{"compound": "CoRu", "space_group": "Cmcm, No. 63", "system": "(0 0 1) surface plane, thickness t = 5.9 Å", "method": "DFT (PBEsol)", "surface energy γ [J/m2]": 3.04}
{"compound": "SrFe2As2", "space_group": "I4/mmm, No. 139", "system": "(1 0 1) surface plane, thickness t = 11.1 Å", "method": "r2SCAN meta-GGA", "remark": "doubtful: it includes the strain energy of another functional's geometry", "surface energy γ [J/m2]": 1.37}
{"compound": "CoNi2S4", "space_group": "I41/amd, No. 141", "system": "neutral Ni monovacancy, 28-atom supercell, referenced to the pure elements", "method": "PW91", "remark": "doubtful: it includes the strain energy of another functional's geometry", "formation energy [eV]": 1.99}
{"compound": "InVSe4", "space_group": "Pmn21, No. 31", "system": "free-standing 2D crystal, layer number N = 1", "method": "PBE+D3(BJ)", "density of states N(E) averaged over approximately EF ± 0.2 eV [states/eV per atom]": 0.402}
{"compound": "LaSb2", "space_group": "Cmce, No. 64", "system": "(1 1 0) surface plane, thickness t = 9.0 Å", "method": "DFT (PBE)", "surface energy γ [J/m2]": 0.79}
{"compound": "C15 HfV2", "system": "neutral Hf monovacancy, 24 atoms per supercell", "method": "DFT (PBEsol)", "density of states N(E) averaged over approximately EF ± 0.4 eV [states/eV per atom]": 1.444}
{"compound": "AuBr", "space_group": "Fddd, No. 70", "system": "Br-site S, biaxial ε∥ = +2% on (110), doping level 1/16", "method": "DFT (PBE)", "length of lattice vector a [Å]": 9.254, "length of lattice vector b [Å]": 10.14, "lattice constant c [Å]": 10.93, "average bond length at the dopant site (2 nearest neighbors) [Å]": 2.240, "ΔV_atom/V_atom [%]": -1.113}
{"compound": "CuAgTl2Sn4P8", "space_group": "C2", "method": "PET-OMat-S (machine-learned potential)", "B0 [GPa]": 57}
{"compound": "InGaNSb", "space_group": "R3m, No. 160", "system": "(11-20) surface plane, thickness t = 9.7 Å", "method": "r2SCAN+D3(BJ)", "density of states N(E) averaged over approximately EF ± 0.2 eV [states/eV per atom]": 0.092}
{"compound": "Al4B4N4AsP3", "space_group": "P-6m2", "method": "PBE+D3(BJ)", "energy of mixing ΔE_mix (reference states: AlBNAs and AlBNP, both in space group P-6m2) [meV per atom]": -3.855}
{"compound": "Ta2NbC3", "space_group": "P-3m1", "system": "(10-10) surface, 13.7 Å film", "method": "DFT (PBEsol)", "remark": "doubtful: it includes the strain energy of another functional's geometry", "surface energy γ [J/m2]": 3.61}
{"compound": "Si5C4Ge", "space_group": "Cm, No. 8", "system": "Si-site P (next to 3 C), substitution level 1/15", "method": "PET-OMat-S (machine-learned potential)", "substitution energy E_sub [eV]": 1.36}
{"compound": "AgBiOTe", "space_group": "P4/nmm, No. 129", "system": "(1 0 0) surface plane, thickness t = 4.1 Å", "method": "DFT (PBE)", "IP [eV]": 4.31}
{"compound": "θ-Al2Cu", "space_group": "I4/mcm", "method": "PET-OMAD-S (machine-learned potential)", "atomic volume [Å3/atom]": 14.5, "observed": "volume = 14.96 Å³/atom (diffraction)"}
{"compound": "spinel ZnCr2Se4", "method": "r2SCAN meta-GGA", "length of lattice vector a [Å]": 10.53, "observed": "a = 10.443 Å (cubic)"}
{"compound": "NiAl", "space_group": "R-3m", "system": "(11-20) surface, 6.8 Å film", "method": "DFT (PBEsol)", "density of states N(E) averaged over approximately EF ± 0.2 eV [states/eV per atom]": 0.670}